- HfTiV₂Se₂Te₆ [P1]: PET-OMat-S (machine-learned potential) (remark: doubtful: it includes the strain energy of another functional's geometry) ΔHf -0.6 eV per atom
- Ti₃MoSi₂ [P-3m1]: DFT (PBEsol) ΔHf -0.6 eV per atom
- PtHfMoS6 [P3m1]: r2SCAN+rVV10 ΔHf -1.0 eV per atom
- BaAgNiAl5 [C2/m]: MACE-MPA-0 (machine-learned potential) ΔHf -0.3 eV per atom
- Mg₂N [R-3m]: optB88-vdW (remark: doubtful: it includes the strain energy of another functional's geometry) ΔHf -0.7 eV per atom
- SrTi₂HfO₆ [P-6m2]: DFT (r2SCAN) ΔHf -2.7 eV per atom
- Cu₂ZnGeS₄ [Aem2]: DFT (r2SCAN) ΔHf -0.6 eV per atom
- Hf₅Se₄ [I4/m]: hybrid DFT (HSE06) ΔHf -1.0 eV per atom
- PdNi₇Ge₄ [P-3m1]: DFT (PBEsol) ΔHf -0.3 eV per atom
- Zr4Si4Te2SeS [Ama2]: DFT (PBEsol) ΔHf -1.0 eV per atom
- TaWNb₂Si₄Sb₄ [I4mm]: DFT (r2SCAN) ΔHf -0.3 eV per atom
- Sr2BiTaO6 [Fm-3m]: AM05 ΔHf -2.5 eV per atom
- RuIrNi2Al4 [Pmm2]: TPSS (remark: doubtful: it includes the strain energy of another functional's geometry) ΔHf -0.7 eV per atom
- HfTi₃Si₂Ge₂ [Pm]: DFT (PBEsol) ΔHf -0.8 eV per atom
- RaPtCl6 [R-3m]: DFT (PBEsol) ΔHf -1.3 eV per atom
- ReSn₃S₂Se₆ [P3m1]: rev-vdW-DF2 ΔHf -0.3 eV per atom
- Ge3Pb4C5 [P3m1]: hybrid DFT (HSE06) (remark: doubtful: it includes the strain energy of another functional's geometry) ΔHf 1.1 eV per atom
- Cs₂RbBiF₆ [Fm-3m]: DFT (PBEsol) ΔHf -2.6 eV per atom
- Mg2CdHg2Te5 [C2221]: optB88-vdW (remark: doubtful: it includes the strain energy of another functional's geometry) ΔHf -0.5 eV per atom
- MgFe2O4 [Imma]: DFT (r2SCAN) ΔHf -2.1 eV per atom; vs expt.: MgFe2O4 (magnesioferrite, Fd-3m): formation enthalpy = -1441.5 kJ/mol (298.15 K)
- Cr₈Ni [I4/mmm]: DFT (r2SCAN) (remark: doubtful: a missing or small moment may come from starting with too little spin, or none) ΔHf 0.4 eV per atom
- Sr₂NiO₄ [I4/mmm], FM ordering: DFT-LDA (remark: doubtful: it includes the strain energy of another functional's geometry) ΔHf -2.5 eV per atom
- Pb₄GeSTe₄ [I4mm]: SevenNet-0 (machine-learned potential) ΔHf -0.4 eV per atom
- Ta₃Cr₂ [I4/mmm]: DFT (r2SCAN) ΔHf 0.1 eV per atom
- Hf₆SnSi [Pm-3]: PET-OMAD-S (machine-learned potential) ΔHf -0.3 eV per atom
- SrLaAlO₄ [I4mm]: WC ΔHf -3.4 eV per atom
- Cu₂Cd₂PSb [R3m]: DFT (PBEsol) ΔHf 0.2 eV per atom
- YSH [P-6m2]: RPA@r2SCAN (remark: doubtful: it includes the strain energy of another functional's geometry) ΔHf -1.8 eV per atom
- L21 Co₂MnGa: DFT (r2SCAN) ΔHf -0.3 eV per atom; vs expt.: formation enthalpy = -120 kJ/mol, or -0.312 eV/atom (powder, 298 K, high-temperature direct synthesis calorimetry)
- Bi₂Sb₂Se₃ [R-3m]: vdW-DF-C09 ΔHf -0.3 eV per atom
- MgAgGaTe₃ [Cm]: DFT (PBEsol) ΔHf -0.4 eV per atom
- Rb₃AsS₄ [I-43m]: DFT (r2SCAN) ΔHf -1.0 eV per atom